First-principles data

When the SrMgZnGe2 (100) surface [I-4m2] (t_film = 6.6 Å) is calculated with HSE06, the work function φ is 3.82 eV.
We ran optB88-vdW on v_Ba^0 in Ba2CuGa3Al4 [P-4m2] (30-atom supercell) and found that its average DOS within approximately ±0.4 eV of the Fermi level is 0.396 states/eV per atom.
When Se_Te in a sheet of ZrTe (on 1 of 18 sublattice sites) is calculated with HSE06 (remark: doubtful), the conduction band minimum below the vacuum level is 3.66 eV.
We ran r2SCAN on Au_Pt (site 1 of 2) in Ti3Pt2NiSi3 [P3m1] (on 1 of 8 sublattice sites) and found that its computed largest energy gap near the Fermi level is 0.976 eV and its computed HOMO-LUMO gap is 0.000 eV.
When Ga3Al4P3Sb4 [Cm] is calculated with HSE06, the computed largest energy gap near the Fermi level is 1.274 eV and the computed HOMO-LUMO gap is 1.274 eV.
When HMnOCl [Cmc21] is calculated with r2SCAN, the largest atomic spin magnetic moment is 4.382 μ_B.
We ran HSE06 on Ge_As in Sc2Pt8As [P4/mmm] (on 1 of 4 sublattice sites) (remark: doubtful: it includes the strain energy of another functional's geometry) and found that its substitution energy is -0.31 eV.
When the ScPdP (001) surface [Pnma] (t_film = 14.9 Å) is calculated with PBEsol, the surface energy γ is 2.00 J/m².
When Hf6CuZn5 [C2/m] is calculated with r²SCAN+SOC, the average DOS within approximately ±0.4 eV of the Fermi level is 0.642 states/eV per atom.
We ran HSE06 on Fr2AsOF5 [I4mm] and found that its average electron effective mass is 0.56 m₀.
When Ni_Pt in Ir2Pt [I4/mmm] (on 1 of 9 sublattice sites) is calculated with HSE06, the average DOS within approximately ±0.4 eV of the Fermi level is 0.786 states/eV per atom, the spin polarization near the Fermi level is 5.01 % and the largest atomic spin magnetic moment is 1.248 μ_B.
We ran HSE06 on SrCaAuO2Cl [P2/m] and found that its ΔHf is -2.18 eV/atom.
We ran r²SCAN+rVV10 on Y_Zr in AgFeZr2F11 [C2/m] (on 1 of 4 sublattice sites) and found that its net μ_spin per cell is 9 μ_B and its largest atomic spin magnetic moment is 3.952 μ_B.
When the La2Pd6In (10-11) surface [P-3m1] (t_film = 11.6 Å) is calculated with HSE06, the work function φ is 2.72 eV.
When DyAgSn [P63mc] is calculated with HSE06 (remark: doubtful), the average DOS within approximately ±0.2 eV of the Fermi level is 1.601 states/eV per atom.
We ran HSE12s on v_Rh^0 (site 2 of 4) in Sr3CaRh8 [Cm] (36-atom supercell) (remark: doubtful: the average over energy may be far from the value at the Fermi level itself, and can even change the other way) and found that its average DOS within approximately ±0.4 eV of the Fermi level is 0.537 states/eV per atom.
When v_La^0 in La3Pt2In3 [P-62m] (24-atom supercell) is calculated with r2SCAN, the average DOS within approximately ±0.4 eV of the Fermi level is 0.673 states/eV per atom.
We ran r²SCAN+SOC on La_Au^0 in LaAuGa2 [R-3m] (32-atom simulation cell, with respect to the elemental phases) and found that its formation energy E_f is 1.82 eV.
We ran PBEsol on Hf substituting for Ta (site 3 of 3) in Ta5Mo [C2/m] (1 in 20) and found that its substitution energy is 0.38 eV.
When Ca2Au4AgAl3 [C222] is calculated with HISS, the average DOS within approximately ±0.4 eV of the Fermi level is 0.330 states/eV per atom.
We ran PBEsol on the RhCo (10-10) surface [P-3m1] (t_film = 4.5 Å) and found that its mean nearest-neighbour distance is 2.423 Å, its geometric slab thickness excluding atomic radii is 3.376 Å and its minimum atomic pair distance r_min is 2.358 Å.
We ran HSEsol on the Zr2Co2Sn (100) surface [P4/mbm] (t_film = 14.2 Å) and found that its work function φ is 3.30 eV.
We ran r2SCAN on Cd substituting for Ni in 2H-BaNiO3 [P63/mmc] (1 in 6) and found that its a-axis length is 5.674 Å, its lattice parameter c is 4.944 Å, its mean distance between the dopant and its 6 nearest neighbours is 2.147 Å and its ΔV/V (per-atom volumes) is 4.338 %.
We ran rev-vdW-DF2 on W2SSeTe2 [P3m1] and found that its computed largest energy gap near the Fermi level is 0.368 eV and its computed HOMO-LUMO gap is 0.368 eV.
We ran HSE12 on monazite-type LaCrO4 (remark: doubtful) and found that its computed largest energy gap near the Fermi level is 3.005 eV.
When ZrSe [I41md] is calculated with PBEsol (remark: doubtful), the extinction coefficient k at 589 nm is 2.476.
We ran r²SCAN+D3(BJ) on a neutral Mo-on-V antisite (next to 6 S) in Mo2V2S7Se [P3m1] (36-atom cell) and found that its mean radial displacement of the defect's first coordination shell (positive outward) is 0.031 Å and its largest atomic shift in the host crystal is 0.033 Å.
We ran PBEsol on CoIr2Ni3GeSi5 [Pmm2] and found that its computed VBM–CBM gap is 0.00 eV.
We ran PBEsol on the Ti3MnPd4 (110) surface [P4/mmm] (t_film = 4.4 Å) (remark: doubtful) and found that its surface energy γ is 1.91 J/m².
We ran PBEsol+SOC on fct CoPt and found that its average DOS within approximately ±0.4 eV of the Fermi level is 1.235 states/eV per atom, its largest atomic spin magnetic moment is 1.832 μ_B and its max. abs. orbital moment on a single atom is 0.096 μ_B. Measurements on it find an ordered moment of 1.7 μB (for Co, on a powder).
We ran PET-OMAD-S (machine-learned potential) on Ta3W2Ru [P4/mmm] (remark: without LO-TO splitting) and found that its highest optical phonon frequency at Γ is 201 1/cm.
We ran HSE06 on Zn_Al in InAlS2 [Ima2] (on 1 of 8 sublattice sites) (remark: doubtful: it includes the strain energy of another functional's geometry) and found that its substitution energy is 1.73 eV.